First-principles data

At the r2SCAN+rVV10 level, ReLa2O5 [I4/m, No. 87] shows a shear modulus of 61 GPa and a Young's modulus of 162 GPa. At the r2SCAN level, elpasolite-type N2H8NaAlF6 shows a volume of 8.1 Å³ per atom. Experiment gives N2H8NaAlF6 (Fm-3m) a volume of 8.07 Å³/atom (295 K, diffraction). At the r2SCAN+rVV10 level, the Al15Mg2Ba2(01-12) surface [R-3m, No. 166] shows a work function of 3.62 eV. At the the study of doping limits (r2SCAN, against HSE06's band edges) level, InCuSeS [I212121, No. 24] shows a n-type doping limit below the conduction-band bottom of -0.23 eV, a p-type doping limit above the valence-band top of -0.15 eV and a higher doping limit of -0.15 eV. At the r2SCAN level, Cu5S4 [P3m1, No. 156] shows a net magnetic moment of 0.00 μB per atom. At the r2SCAN level, BeFe2Si [Fm-3m, No. 225] (spin-restricted) shows a density of 6.51 g/cm³, a cohesive energy of 4.58 eV/atom and a states at Fermi level of 1.061 per eV per atom. According to r2SCAN, SnCdCu2Te4 [I-42m, No. 121] has a volume of 30.2 Å³ per atom. At the r2SCAN+rVV10 level, a neutral N vacancy in Mg3N2 [Ia-3] (N-rich) shows a formation energy of 3.97 eV. At the r2SCAN+rVV10 level, OsBi8Sb3S16Br4 [C2/m, No. 12] shows a bulk modulus of 46 GPa. According to r2SCAN+rVV10, the Sn16In31CoSe16(011) surface [P2, No. 3] has a surface energy of 0.53 J/m². At the r2SCAN+rVV10 level, the Cs3GeSe3(11-1) surface [C2/c, No. 15] shows a surface energy of 0.30 J/m². According to r2SCAN+rVV10, Bi2WO6 [C2/m] has a calculated band gap of 2.35 eV. According to B3LYP, Ca3MnZr4As8O32 [I-42m, No. 121] has a formation energy of -2.25 eV per atom. According to r2SCAN, Ca2Pt2Ge [C2/c] has a volume of 21.0 Å³ per atom. According to HSE06, K2(N3)Br [P4/mbm] has a volume of 22.2 Å³ per atom. At the r2SCAN+rVV10 level, AgTe5 [Cmcm, No. 63] shows a formation energy of 0.00 eV per atom.